Computed values

Task: estimate the SevenNet-l3i5 (machine-learned potential) result for Si2GeSn [Pmm2] (-1.6% biaxial strain in the (001) plane).
Answer: elastic strain energy 4.387 meV/atom and mean biaxial stress (tension positive) -1.803 GPa

Task: estimate the PET-OMat-S (machine-learned potential) result for a sheet of MoSTe (+2% biaxial strain in its plane).
Answer: softest optical mode frequency at q = 0 (negative if unstable) 156.1 1/cm

Task: estimate the revPBE result for NaBiS$_{2}$ [R-3m].
Answer: softest optical mode frequency at q = 0 (negative if unstable) 87.27 1/cm

Task: estimate the DFT-r2SCAN result for Mg$_{3}$Hf$_{2}$O$_{7}$ [Cmc2$_{1}$] (+1.5% biaxial strain in the (001) plane).
Answer: hole effective mass m$_{h}$* harmonically averaged over directions 0.972 mₑ, elastic strain energy 4.425 meV/atom and mean biaxial stress (tension positive) 4.348 GPa

Task: estimate the rSCAN result for PbSn$_{4}$Te$_{5}$ [I4/mmm] (+3% uniaxial strain along [100], other dimensions held).
Answer: elastic strain energy 7.421 meV/atom and longitudinal stress in uniaxial tension (+) or compression (−) 2.288 GPa

Q: What does DFT (LDA) give for Ta$_{3}$Nb$_{3}$CN$_{2}$ [P3m1]?
A: The near-Fermi-level density of states (DOS, window half-width ≈ 0.2 eV) is 0.381 states/eV per atom.

Task: estimate the PBE+D3(BJ) result for WMo3Te8 [Pm] (-1% uniaxial strain along [010]).
Answer: volume per atom 24.3 Å^3/atom

Q: What does DFT-HSE06 give for 2H-GaAs?
A: The calculated minimum direct band gap is 0.750 eV.
As measured, GaAs (F-43m) has a band gap of 1.4 eV (300 K).

Task: estimate the MACE-MPA-0 (machine-learned potential) result for ZrV$_{2}$N$_{3}$ [I4/mmm].
Answer: enthalpy of formation -1.23 eV/atom

Task: estimate the PBE0@PBE result for Cd3Br4Cl2 [P-1].
Answer: calculated minimum direct band gap 5.000 eV

Q: What does HSE06@PBE give for ordered In$_{0.5}$Al$_{0.5}$P [P-4m2] (+1.6% uniaxial strain along [001])?
A: The calculated minimum direct band gap is 2.475 eV.
As measured, In0.5Al0.5P (alloy, F-43m) has a smallest direct gap of 2.69 eV (film, 5 K).

Task: estimate the DFT-PBEsol result for C40 TaSi2 [P6422] (-2.25% biaxial strain in the (11-20) plane).
Answer: relative change in the (11-20) interplanar spacing 1.069 %

Q: What does LAK give for ZrN [P6$_{3}$/mmc]?
A: The enthalpy of formation is -1.79 eV/atom.
Measurements on ZrN (Fm-3m) find a formation enthalpy of -365.3 kJ/mol, or -1.8928 eV/atom (298.15 K).

Q: What does LAK give for FeCo$_{3}$S$_{8}$ [R-3] (+2% biaxial strain in the (0001) plane)?
A: The calculated band gap is 0.00 eV.

Q: What does PBE+D4 give for a sheet of Sb$_{2}$Te$_{3}$ (-1% biaxial strain in its plane)?
A: The VBM depth below vacuum is 4.78 eV.

Task: estimate the DFT-HSE06 result for ordered In$_{0.4}$Ga$_{0.6}$P [C2].
Answer: calculated minimum direct band gap 1.895 eV
When In0.4Ga0.6P (alloy, F-43m) is measured, the band gap is 1.85 eV (approximate; 30-35 nm film made by In ion implantation of GaP(111) and annealing).

Task: estimate the DFT-PBEsol result for Ru$_{3}$Co [Imm2] (+1.5% uniaxial strain along [010]).
Answer: longest Co bond length in the first coordination shell 2.653 Å and average transverse strain -0.335 %

Q: What does LAK give for LiBiTe2 [R3m] (remark: doubtful: it includes the strain energy of another functional's geometry)?
A: The enthalpy of formation is -0.40 eV/atom.

Task: estimate the WC result for BiSbTe3 [C2].
Answer: volume per atom 32.0 Å^3/atom

Q: What does DFT-PBEsol give for BiP$_{6}$ [C2/m]?
A: The lattice parameter a is 10.72 Å, the b-axis lattice constant is 3.486 Å, the lattice constant c is 8.476 Å, the mass density is 5.096 g cm⁻³, the nearest-neighbor distance averaged over all atoms is 2.361 Å and the interaxial angle β in the conventional cell is 125.7 degrees.

Q: What does DFT-PBEsol give for CaSnO$_{3}$ [R-3] (+1% uniaxial strain along [0001], other dimensions held) (remark: without LO-TO splitting)?
A: The ω$_{max}$(Γ) is 594 1/cm.

Q: What does DFT-PBEsol give for Pb$_{3}$ZrTi$_{2}$O$_{9}$ [Pmm2]?
A: The lattice parameter a is 3.963 Å, the b-axis lattice constant is 11.79 Å, the lattice constant c is 4.272 Å, the mass density is 7.926 g cm⁻³, the nearest-neighbor distance averaged over all atoms is 2.021 Å and the distance from zirconium to the closest atom in its first coordination shell is 1.965 Å.

Task: estimate the DFT-PBEsol result for TaNbRu5Pt [Pmm2].
Answer: near-Fermi-level density of states (DOS, window half-width ≈ 0.2 eV) 0.962 states/eV per atom

Task: estimate the DFT-PBEsol result for KLaTiNbO6 [F-43m].
Answer: mass density 5.605 g cm⁻³, nearest-neighbor distance averaged over all atoms 2.128 Å, lattice parameter a 7.892 Å and average Ti-site bond length (6 nearest neighbors) 1.958 Å